Simulation summary

According to DFT-r2SCAN, MgNa2F4 (space group No. 55) has a net magnetization of 0.0 Bohr magnetons per atom.

According to DFT-PBE, W2Ho3B10 (space group No. 12) has a volume per atom of 10 Å³/atom.

At the r2SCAN+U level, Co3C2O10Se2 (space group No. 12) shows a volume per atom of 12 Å³/atom.

According to an independent-particle absorption spectrum (r2SCAN, shifted to HSE06's gap), GeSiP2 (space group R3m) (gap: HSE06, wavelength: 589, thickness: 500) has a theoretical absorption onset relative to the band gap of 1.55 eV, a polarization anisotropy of the absorption onset of 0.04 eV, an α(589 nm) of 0.00 per μm and a maximum theoretical power conversion efficiency (PCE) of a solar absorber layer 500 nm thick of 3.0 %.

At the r2SCAN+rVV10 level, Mn2NiP3O9F3 (space group No. 164) shows a maximum local moment m_max of 4.29 μB, a μ_0M_s of 0.00 T and a min(E_non-FM) − EFM of -10 meV per magnetic atom.

At the r2SCAN+rVV10 level, Pt3Th3Sb4 (space group No. 160) shows a net magnetization of 0.0 Bohr magnetons per atom.

According to DFT-r2SCAN, Sr3Al2W2O12 (space group P-4m2) has a calculated density of 6.49 g/cm^3, an E_compound − E_competing phases of 54 meV/atom and an energy of cohesion of 6.29 eV per atom.

At the DFT-r2SCAN level, Au3Cs3As2 (space group No. 166) shows a calculated density of 6.99 g/cm^3, an E_compound − E_competing phases of -57 meV/atom and an energy of cohesion of 2.87 eV per atom.

According to r2SCAN+rVV10, BaCs2Br4 (space group No. 122) (gap: HSE06, wavelength: 589, thickness: 500) has a theoretical Kane energy EP of the lowest direct interband transition of 2.28 eV.

At the DFT-r2SCAN level, Li2GeIrO6 (space group No. 34) shows a calculated density of 6.34 g/cm^3, an E_compound − E_competing phases of 49 meV/atom and an energy of cohesion of 4.64 eV per atom.

At the DFT-PBE level, AlOs2Ta5 (space group No. 139) shows a formation energy of -0.2 eV per atom.

At the DFT-r2SCAN level, Fe2CuNa2O6 (space group No. 149) shows a maximum local moment m_max of 3.88 μB and a μ_0M_s of 0.00 T.

According to DFT-PBE, Bi2HoO4I (space group No. 123) has a volume per atom of 19 Å³/atom. Experimentally, Bi2HoO4I (P4/mmm) has a volume of 18.15 Å³/atom (diffraction).

According to DD-r2SCANH, gamma-Si3N4 has a theoretical VBM–CBM gap of 5.5 eV. When Si3N4 (Fd-3m) is measured, the band gap is 4.8 eV (c (cubic)).

According to DFT-r2SCAN, V16Ta5Hf3 (space group No. 215) has a calculated density of 10.15 g/cm^3, an E_compound − E_competing phases of 42 meV/atom, an energy of cohesion of 5.61 eV per atom and a DOS at the Fermi level of 1.61 per eV per atom.

At the PBE+U level, Cs3MnO5Se (space group No. 2) shows a volume per atom of 25 Å³/atom.